DFT results

Task: estimate the PBE result for NiPtW$_{2}$ in Pmmm, #47 ((001) plane strained biaxially by +1.5%, remaining dimensions unchanged).
Answer: electronic density of states near the Fermi level (within about 0.2 eV) 0.841 states/eV per atom, Fermi velocity averaged over the Fermi surface 3.420 10⁵ m/s, E$_{strain}$ 13.29 meV/atom and direction-averaged in-plane stress σ$_{ip}$ (positive for tension) 9.295 GPa

Task: estimate the PW91 result for Sr2GaAl2Ge in Pmm2 (+0.75% biaxial strain in the (100) plane).
Answer: electronic density of states near the Fermi level (within about 0.2 eV) 0.335 states/eV per atom

Task: estimate the PBEsol result for Al$_{2}$CoTa in P4/mmm, #123.
Answer: electronic density of states near the Fermi level (within about 0.2 eV) 0.692 states/eV per atom and Fermi velocity averaged over the Fermi surface 3.653 10⁵ m/s

Task: estimate the r²SCAN+rVV10 result for LaInN2 in P4/mmm (at 3 GPa).
Answer: electronic density of states near the Fermi level (within about 0.2 eV) 0.234 states/eV per atom and Fermi velocity averaged over the Fermi surface 2.896 10⁵ m/s

Q: What does PBEsol+SOC give for ordered Sn$_{0.5}$Ge$_{0.25}$Si$_{0.25}$ in Pmm2, #25 ((001)-plane biaxial strain: +1.5%)?
A: The electronic density of states near the Fermi level (within about 0.2 eV) is 0.072 states/eV per atom.

Task: estimate the PBE result for AlNZr$_{2}$ in P6$_{3}$/mmc, #194 ((0001)-plane biaxial strain: +2.4%).
Answer: electronic density of states near the Fermi level (within about 0.2 eV) 0.397 states/eV per atom, E$_{strain}$ 16.20 meV/atom and direction-averaged in-plane stress σ$_{ip}$ (positive for tension) 6.210 GPa

Task: estimate the LDA result for Co$_{2}$Fe$_{3}$ in Fmmm, #69.
Answer: electronic density of states near the Fermi level (within about 0.2 eV) 1.321 states/eV per atom, spin polarization around the Fermi energy -32.13 % and maximum site-projected spin moment 2.351 Bohr magnetons

Task: estimate the PBEsol result for B1 CSi.
Answer: electronic density of states near the Fermi level (within about 0.2 eV) 0.141 states/eV per atom and total energy with respect to the P63mc structure 657.5 meV/atom

Task: estimate the LDA result for B$_{2}$Co$_{3}$Y in P6/mmm, #191.
Answer: electronic density of states near the Fermi level (within about 0.2 eV) 0.546 states/eV per atom

Q: What does LAK give for GeSiW in I4mm, #107?
A: The electronic density of states near the Fermi level (within about 0.2 eV) is 0.091 states/eV per atom.

Task: estimate the PBE result for CuRe in P4/mmm, #123 (same cell size and shape as TaCu).
Answer: electronic density of states near the Fermi level (within about 0.2 eV) 0.819 states/eV per atom and Fermi velocity averaged over the Fermi surface 4.423 10⁵ m/s

Q: What does PBE give for CRu$_{3}$ in Cmcm, #63 (pressure: 6 GPa)?
A: The electronic density of states near the Fermi level (within about 0.2 eV) is 0.931 states/eV per atom.

Q: What does PBEsol give for ordered Ga$_{0.5}$Al$_{0.25}$In$_{0.25}$As$_{0.75}$Sb$_{0.25}$ in Pmm2, #25 ((010) plane strained biaxially by -4.5%, remaining dimensions unchanged)?
A: The electronic density of states near the Fermi level (within about 0.2 eV) is 0.045 states/eV per atom and the direction-averaged in-plane stress σ$_{ip}$ (positive for tension) is -7.735 GPa.

Q: What does PBEsol give for Hf2PtNiSi4 in Pm?
A: The electronic density of states near the Fermi level (within about 0.2 eV) is 0.332 states/eV per atom.

Q: What does PBEsol give for ordered YIn$_{0.5}$Ga$_{0.5}$Se$_{3}$ in P$\bar{6}$m2, #187 (pressure: 16 GPa) (remark: doubtful)?
A: The electronic density of states near the Fermi level (within about 0.2 eV) is 0.028 states/eV per atom.

Task: estimate the PBE result for bcc Co.
Answer: electronic density of states near the Fermi level (within about 0.2 eV) 1.480 states/eV per atom, Fermi velocity averaged over the Fermi surface 3.260 10⁵ m/s, spin polarization around the Fermi energy -79.87 % and maximum site-projected spin moment 1.811 Bohr magnetons
Experimentally, Co (Im-3m) has an ordered moment of 1.7 μB (film, for Co).